First-principles data

monoclinic Ta2Se3 [P2_1/m, No. 11], without spin polarization; r²SCAN+rVV10; density 9.97 g/cm³; cohesive energy 5.83 eV/atom; states at Fermi level 0.376 per eV per atom [expt.: Ta2Se3 (Mo2S3 type, P21/m): density 10.04 g/cm³ (X-ray density, X-ray diffraction)]
Ba3Pd2As3 [Cmcm]; r²SCAN+rVV10; formation energy -1.10 eV/atom
tetragonal BiCuOSe [P4/nmm, No. 129]; r2SCAN; volume 17.3 Å³/atom
triclinic GeV2O6(01-1) surface [P-1, No. 2]; r2SCAN; surface energy 0.47 J/m2
monoclinic K4V2O7 [C2/m, No. 12]; HSE06; theoretical least direct gap 5.12 eV
MgSO4 [Cmcm]; r²SCAN+rVV10; density 3.07 g/cm³; energy above competing phases -92 meV/atom; cohesive energy 4.89 eV/atom [expt.: density 2.96 g/cm³ (orthorhombic); MgSO4 (phase not stated): cohesive energy 4.668 eV per atom (from formation enthalpy)]
hexagonal Zr2V3Ru [P6_3/mmc, No. 194]; r2SCAN; volume 16.5 Å³/atom
tetragonal Zn5Te4S [I-4, No. 82]; HSE06; theoretical least direct gap 2.37 eV; theoretical band gap with spin-orbit coupling 2.11 eV
orthorhombic HfZr2N4 [Cmcm, No. 63]; HSE06; theoretical least direct gap 0.92 eV; theoretical band gap with spin-orbit coupling 0.68 eV
triclinic In24RhAs7Se48 [P1, No. 1]; r²SCAN+rVV10; bulk modulus 27 GPa
Co3Al2Si [P4/mmm]; r2SCAN; largest atomic moment 0.69 μB; magnetisation 0.25 T; size of the spin polarisation at Fermi level 62 %; lead of parallel spins over the best other order 13 meV per magnetic atom
rhombohedral Bi4Te3S3 [R-3m, No. 166]; r²SCAN+rVV10; theoretical band gap 0.68 eV [expt.: Bi2Te1.5S1.5 (alloy, R-3m): band gap 0.2 eV (ARPES at 10-80 K)]
chalcopyrite CuAlTe2; the study of doping limits (r²SCAN+rVV10, against HSE06's band edges); n-type doping limit below the conduction-band bottom 1.44 eV; p-type doping limit above the valence-band top -0.33 eV
orthorhombic CuPtPSe2 [Cmc2_1, No. 36]; r²SCAN+rVV10; formation energy -0.43 eV/atom
orthorhombic Dy2Ga2Al [Immm, No. 71]; r2SCAN (remark: 4f moments left out; the magnetic order is undecided); magnetic moment 0.11 μB/atom
Ga2Ge2O7 [C2/c]; HSE06; volume 12.2 Å³/atom
orthorhombic CsAg2In [Pmmn, No. 59]; r2SCAN; volume 33.9 Å³/atom
tetragonal Ti2CuSb3(001) surface [P-4m2, No. 115]; r2SCAN (remark: on (001), O next to Ti, H to Sb); barrier to splitting adsorbed H2O in r2SCAN 1.06 eV; barrier to splitting gaseous H2O in r2SCAN 0.79 eV; energy of H2O's fragments side by side in r2SCAN 0.08 eV; transition-state energy for splitting H2O in r2SCAN 0.794 eV
cubic K3BiTe3(111) surface [P2_13, No. 198]; r²SCAN+rVV10; semilocal ionisation energy 3.96 eV; semilocal electron affinity 2.20 eV
Sn4GeTe4Se [R3m]; r²SCAN+rVV10; theoretical band gap 0.27 eV
triclinic Zr7N8 [P-1, No. 2]; r²SCAN+rVV10; density 6.61 g/cm³; energy above competing phases 6 meV/atom; cohesive energy 7.30 eV/atom; states at Fermi level 0.23 per eV per atom
HfCoGa5 [P4/mmm]; r²SCAN+rVV10; volume 15.5 Å³/atom
LiBeP [P4/nmm]; r2SCAN; density 1.99 g/cm³; energy above competing phases -128 meV/atom; cohesive energy 3.59 eV/atom [expt.: density 1.98 g/cm³ (anti-PbFCl type)]
ScTiN2 [R-3m], dilute Ca solute; r2SCAN; heat of solution of Ca -1.19 eV; heat of solution of Ca at saturation 0.45 eV; change of volume by one atom of Ca 4.3 Å³
MoFe2 Laves phase; r2SCAN; volume 13.0 Å³/atom
MnP-type IrSi [Pnma]; PBEsol; shear modulus 93 GPa; Young's modulus 246 GPa
tetragonal SrInBi2(212) surface [P4/mmm, No. 123]; r²SCAN+rVV10; surface energy 0.56 J/m2
cubic Hf3Zr3N [Fd-3m, No. 227]; r2SCAN; theoretical band gap 0.00 eV
orthorhombic RbAlF4 [Pmmn, No. 59]; r2SCAN; bulk modulus 50 GPa
MgHg3Se4 [P-43m], interstitial Au; the study of a defect (r²SCAN+rVV10, against HSE06's band edges); defect's formation energy in mid-gap, under the growth that favours it 0.27 eV; interstitial's formation energy in mid-gap, from its element 0.27 eV
orthorhombic MgAu8Sn2 [Immm, No. 71]; r2SCAN; formation energy -0.16 eV/atom
Sr3CuGa2 [C2/c]; r2SCAN; shear modulus 15 GPa; Young's modulus 40 GPa